At the r²SCAN level, titanium substituting for aluminum in alpha-Al2O3 (No. 167) (substituted fraction x = 1/16) shows a total magnetic moment per cell of 1 Bohr magnetons and a largest on-site spin moment of 0.883 Bohr magnetons.
According to r²SCAN, SrTiO3 (Pm) has a calculated widest gap in the density of states around E_F of 2.345 eV and a calculated energy gap between occupied and unoccupied states of 2.345 eV. When SrTiO3 (Pm-3m) is measured, the band gap is 3.2 eV (powder, photoelectrochemical photocurrent spectrum).
At the PET-OMat-S (machine-learned potential) level, Hf3NbC4 (R-3m) shows a G_VRH of 174.4 GPa, a Hill-averaged Young's modulus of 422.1 GPa, an elastic stiffness coefficient c11 of 469.1 GPa, an elastic stiffness coefficient c12 of 121.8 GPa, an elastic stiffness coefficient c13 of 139.4 GPa and an elastic stiffness coefficient c33 of 447.9 GPa.
According to PET-OMAD-S (machine-learned potential), the (100) MnP-type IrSi surface (No. 62) (11.1 Å thick film) has a γ_surf of 2.76 J m⁻².
According to r²SCAN, a neutral boron vacancy defect in RuAl2B6 (No. 166) (36-site supercell) has an electronic density of states near the Fermi level (within about 0.4 eV) of 0.221 states/eV per atom.
According to PBE, Sr2MoRuO6 (No. 87) (remark: without LO-TO splitting) has a highest optical phonon frequency at Γ of 707 cm⁻¹.
At the MACE-MPA-0 (machine-learned potential) level, Sn3Ge3P7N (No. 174) shows a B_0 of 29 GPa.
According to PET-MAD-S 1.6 (machine-learned potential), the (11-20) SrCaCu2Sb2 surface (No. 164) (6.8 Å thick film) has a γ_surf of 0.94 J m⁻².
At the PBEsol level, the (100) Ag2InAlSe4 surface (No. 82) (12.0 Å thick film) shows a mean nearest-neighbor separation of 2.446 Å, a slab thickness between the outermost nuclei of 12.42 Å and a min. internuclear distance of 2.273 Å.
According to LDA, CsKAgInCl6 (No. 216) has a volume of 26.1 Å³/atom.
At the PBE level, YLuO3 (No. 161) shows an electron effective mass of 0.45 m_0.
According to PBEsol, a neutral rhenium vacancy defect in Li2IrReO6 (No. 148) (40-site supercell) has a total magnetic moment per cell of 5 Bohr magnetons and a largest on-site spin moment of 0.731 Bohr magnetons.